Simulation summary

| compound | symmetry | system | functional | remark | result | measured |
|---|---|---|---|---|---|---|
| Pb₅SnSe₃Te₃ | No. 156 | - | DFT-HSE06 | - | calculated smallest direct gap 0.782 eV | - |
| ordered Sc₄ZrZn₀.₅Hg₀.₅ | No. 139 | - | DFT-r2SCAN | - | density of states within about 0.4 eV of the Fermi level 1.274 states/eV per atom | - |
| ZrSiC₂ | No. 31 | in the unit cell of TiSiC₂ | DFT-HSE06 | - | calculated smallest direct gap 1.126 eV | - |
| ordered Cs₀.₂₅Rb₀.₂₅K₀.₅I | No. 10 | - | AM05 | doubtful: it includes the strain energy of another functional's geometry | energy of formation -1.56 eV/atom | - |
| γ-Si3N4 | Fd-3m | +2.4% uniaxial strain along [001] | M06 | - | calculated smallest direct gap 5.528 eV | unstrained Si3N4 (cubic spinel, Fd-3m): band gap = 4.8 eV (powder, soft X-ray absorption and emission spectroscopy) |
| ordered TaW₀.₅Mo₀.₅N₂ | No. 25 | - | MACE-MPA-0 (machine-learned potential) | - | lowest optical phonon at the zone centre (negative if imaginary) 85.38 cm⁻¹ | - |
| NiCuTe | F-43m | -3% biaxial strain in the (001) plane | rMS-RPBEl | - | density of states within about 0.2 eV of the Fermi level 0.488 states/eV per atom; mean Fermi velocity 5.988 10⁵ m/s; energy relative to the unstrained cell 8.981 meV/atom; mean in-plane stress, positive in tension -2.280 GPa | - |
| Au2ZnSiO4 | I-4 | on the lattice of Ag2ZnSiO4 | DFT-HSE06 | doubtful | calculated smallest direct gap 0.841 eV | - |